DFT results

| compound | space group | case | functional | volume [A^3/atom] | lab value |
|---|---|---|---|---|---|
| Sc2GaAlN4 | No. 44 | +0.5% uniaxial strain along [010] | MACE-MPA-0+D3(BJ) (machine-learned potential) | 10 | - |
| Sn8SiC | No. 44 | - | DFT-LDA | 27 | - |
| HgZn5S4Se2 | Cm | - | DFT (PBE) | 22 | - |
| BaSrZr2S6 | No. 187 | - | DFT (PBEsol) | 24 | - |
| TiSn3S7Te | No. 160 | -0.75% biaxial strain in the (0001) plane | PET-MAD-S 1.6 (machine-learned potential) | 24 | - |
| Ge3Si3N8 | No. 6 | - | PET-OMAD-S+D3(BJ) (machine-learned potential) | 11 | - |
| Ti3GeO8 | Cmmm | -1.2% biaxial strain in the (010) plane | DFT (PBE) | 10 | - |
| BiSb3STe2Se3 | No. 8 | - | PBE+D3(BJ) | 28 | - |
| D022 TaAl3 | I4/mmm | +1% uniaxial strain along [110] | DFT-LDA | 15 | unstrained TaAl3 (I4/mmm): volume 15.75 Å³/atom (293 K, diffraction) |
| BaSrZrGeO6 | No. 216 | - | DFT (PBEsol) | 13 | - |
| Mo2Co2NiSi4 | No. 156 | +3% biaxial strain in the (0001) plane | DFT (PBEsol) | 14 | - |
| KBiSn2O6 | No. 12 | - | DFT (PBE) | 19 | - |
| Mo2Ti2Si3Ge | Pm | - | DFT (PBEsol) | 15 | - |
| GaBNP | No. 156 | - | r²SCAN+rVV10 | 13 | - |
| GaAl4As5 | R3m | +2.4% biaxial strain in the (0001) plane | GFN1-xTB (tight binding) | 23 | - |
| rock salt vanadium monoxide | No. 225 | - | r2SCAN meta-GGA | 9 | volume 8.57 Å³/atom (diffraction) |
| chalcopyrite copper indium diselenide | - | -2% uniaxial strain along [001] | r2SCAN meta-GGA | 24 | unstrained CuInSe2 (I-42d): volume 24.30 Å³/atom (293 K, diffraction) |
| Ag5CuBi2 | No. 25 | - | DFT (PBE) | 21 | - |
| PbAl2SnO6 | P4/mmm | - | r2SCAN meta-GGA | 10 | - |
| In2Ga3AsN6 | No. 156 | - | PET-OMAD-S (machine-learned potential) | 13 | - |
| BaSrZrHfO6 | No. 47 | at 2.5 GPa | DFT (PBEsol) | 14 | - |
| defect chalcopyrite CdAl2Te4 | I-4 | - | PBEsol+D3(BJ) | 30 | - |
| GaAlN2 | No. 156 | P3m1 order with 17% unlike pairs | SevenNet-0 (machine-learned potential) | 11 | - |
| TaNb5N6 | No. 25 | -0.5% biaxial strain in the (100) plane | PET-OMat-S (machine-learned potential) | 11 | - |